DFT results

With a hybrid's calculation of manganese's light (HSE06 ΔSCF on r2SCAN+U's structure, scaled to measurement), we obtain for monoclinic LaCaLiTeO<sub>6</sub> (Pc) an energy of Mn²⁺'s emission of 2.12 eV.
Calculations on monoclinic ordered Mg<sub>0.75</sub>Zn<sub>1.25</sub>HfO<sub>4</sub> (P2) (ion: Mn2+) with a hybrid's calculation of manganese's light (HSE06 ΔSCF on r2SCAN+U's structure, scaled to measurement) yield an energy of Mn²⁺'s emission of 2.45 eV.
With a hybrid's calculation of manganese's light (HSE06 ΔSCF on r2SCAN+U's structure, scaled to measurement), we obtain for tetragonal ordered Cd<sub>0.5</sub>Zn<sub>0.5</sub>F<sub>2</sub> (I4<sub>1</sub>/a) an energy of Mn²⁺'s emission of 2.19 eV.
With a hybrid's calculation of manganese's light (HSE06 ΔSCF on r2SCAN+U's structure, scaled to measurement), we obtain for trigonal SnCaTeO<sub>6</sub> (P-31c) an energy of Mn²⁺'s emission of 2.47 eV.
Calculations on KMgZrF7 (Cmcm) with a hybrid's calculation of manganese's light (HSE06 ΔSCF on r2SCAN+U's structure, scaled to measurement) yield an energy of Mn²⁺'s emission of 2.24 eV.
Calculations on rhombohedral ZnBr<sub>2</sub> (R-3m) with a hybrid's calculation of manganese's light (HSE06 ΔSCF on r2SCAN+U's structure, scaled to measurement) yield an energy of Mn²⁺'s emission of 1.81 eV.
Calculations on cubic ZnAg<sub>2</sub>Br<sub>4</sub> (Fd-3m) with a hybrid's calculation of manganese's light (HSE06 ΔSCF on r2SCAN+U's structure, scaled to measurement) yield an energy of Mn²⁺'s emission of 2.35 eV.
With a hybrid's calculation of manganese's light (HSE06 ΔSCF on r2SCAN+U's structure, scaled to measurement), we obtain for trigonal BeZnF<sub>4</sub> (P3<sub>1</sub>21) an energy of Mn²⁺'s emission of 2.4 eV.
With a hybrid's calculation of manganese's light (HSE06 ΔSCF on r2SCAN+U's structure, scaled to measurement), we obtain for Ag2ZnCl4 (Fd-3m) (ion: Mn2+) an energy of Mn²⁺'s emission of 2.4 eV.
Calculations on monoclinic MgBe<sub>2</sub>P<sub>2</sub>O<sub>8</sub> (P2<sub>1</sub>/c) with a hybrid's calculation of manganese's light (HSE06 ΔSCF on r2SCAN+U's structure, scaled to measurement) yield an energy of Mn²⁺'s emission of 1.49 eV.
With a hybrid's calculation of manganese's light (HSE06 ΔSCF on r2SCAN+U's structure, scaled to measurement), we obtain for orthorhombic Mg<sub>3</sub>CuYS<sub>5</sub> (Pnnm) (ion: Mn2+) an energy of Mn²⁺'s emission of 1.75 eV.
With a hybrid's calculation of manganese's light (HSE06 ΔSCF on r2SCAN+U's structure, scaled to measurement), we obtain for rhombohedral Ta<sub>4</sub>CdCa<sub>3</sub>O<sub>14</sub> (R-3m) an energy of Mn²⁺'s emission of 2.3 eV.